PET-OMat-S (machine-learned potential) predicts that Co1 In1 Sc3 (space group P6_3/mmc, #194) (remark: without LO-TO splitting) has a highest optical phonon frequency at Γ of 296 cm^-1.

PBEsol+D3(BJ) predicts that the neutral gallium vacancy (V_Ga) (site 3 of 4) in Al1 As3 Ga4 P2 (space group P1, #1) (30-atom simulation cell) (remark: doubtful: the moment doesn't fit the electron count, so bands are partly filled on this k-mesh) has a cell spin magnetic moment of 0.526 μB and a maximum spin magnetic moment on a single atom of 0.145 μB.

AM05 predicts that a neutral H interstitial in ScAgH4Cr2O10 (space group P-1) (36-atom cell) has a cell spin magnetic moment of 1 μB.

PBEsol predicts that Pd1 S8 Ti4 (space group C2/m, #12) has an electronic density of states near the Fermi level (within about 0.4 eV) of 0.367 states/eV per atom.

PET-MAD-S 1.6 (machine-learned potential) predicts that Ag3 Ru1 Sc4 (space group P4/mmm, #123) has a formation energy per atom of -0.4 eV atom⁻¹.

rMS-RPBEl gives Pd9Cu2Zn (space group P4/mmm) an electronic density of states near the Fermi level (within about 0.4 eV) of 0.890 states/eV per atom.

PBEsol predicts that In3GaSe4 (space group Pm-3m) has a volume per atom of 23 A^3/atom.

HSE06 predicts that ZrTa2Al4 (space group I4/mmm) (remark: doubtful: it includes the strain energy of another functional's geometry) has a formation energy per atom of -0.4 eV atom⁻¹.

PBEsol gives In2 Mg3 Ni2 (space group R-3m, #166) (remark: without LO-TO splitting) a highest optical phonon frequency at Γ of 306 cm^-1.

r2SCAN predicts that Ga2 Mo1 Ti2 (space group P4/mbm, #127) has a volume per atom of 16 A^3/atom.

PBEsol predicts that a neutral titanium antisite on the ruthenium site (Ti_Ru) in Ru1 Ti2 Zn1 (space group P4/mmm, #123) (32-atom cell, μi = μi(pure element)) has an E_f of 1.7 eV.

HSE12s gives a (100) slab of In5 Ti2 (≈10 Å thick, In → Cd substitution at the outermost In sites) a spin polarisation near the Fermi level of -9.43 % and a maximum spin magnetic moment on a single atom of 1.670 μB.

PBEsol predicts that Nb7 Ru1 (space group I4/mmm, #139) (remark: without LO-TO splitting) has a highest optical phonon frequency at Γ of 247 cm^-1.

r2SCAN gives a platinum atom occupying an iridium lattice site (Pt_Ir) (12-fold site) in Hf1 Ir3 Y2 (space group P4/mmm, #123) (1/27 substitution) (remark: doubtful) an electronic density of states near the Fermi level (within about 0.4 eV) of 0.407 states/eV per atom.

HSE06 predicts that a (110)-oriented surface of ordered Mg2In2.5Ga0.5 (space group P4/mmm, #123) (9.1 Å slab) (remark: doubtful: it includes the strain energy of another functional's geometry) has an E_surf of 0.6 J/m2.

HISS+SOC predicts that a (10-10) slab of Ba1 O1 (slab thickness of about 8 Å) has an IP of 3.8 eV.

rMS-RPBEl predicts that N10 Ta3 V3 (space group Amm2, #38) (remark: doubtful) has a conduction-band effective mass of 0.60 m_0.

r2SCAN predicts that the (010) surface of V2Se3 (space group Cm) (15.5 Å film) (remark: doubtful) has a work function φ of 5.0 eV.

r2SCAN+SOC predicts that ordered Mo0.25W0.75Te2 (space group Pm, #6) has an electronic density of states near the Fermi level (within about 0.4 eV) of 0.241 states/eV per atom.

PBEsol gives the neutral sulfur vacancy (V_S) (site 1 of 2) in Ag1 S2 (space group P2/c, #13) (24-atom supercell, Ag-rich conditions) an E_f of 1.2 eV.

TASK gives a sheet of V2MoTe6 (space group C2/m) (1 layer) an electronic density of states near the Fermi level (within about 0.2 eV) of 0.285 states/eV per atom.

r2SCAN predicts that a calcium atom occupying a platinum lattice site (Ca_Pt) in Al1 Cu1 Pt2 (space group P4/mmm, #123) (1/16 substitution) has a lattice parameter a of 4.003 angstrom, a lattice constant c of 3.520 angstrom, a mean distance between the dopant and its 12 nearest neighbours of 2.815 angstrom and a volume change per atom of 2.567 %.

PBEsol+D3(BJ) gives ordered Mg0.5Zn0.5O (space group Cmmm, #65) a calculated widest DOS gap near the Fermi level EF of 2.018 eV and a calculated occupied-unoccupied gap of 2.018 eV. Experimentally, Mg0.5Zn0.5O (alloy, P63mc) has a band gap of 4.5 eV (film).

r2SCAN+D4 gives KAgCO3 (space group Ibca) a formation energy per atom of -1.5 eV atom⁻¹.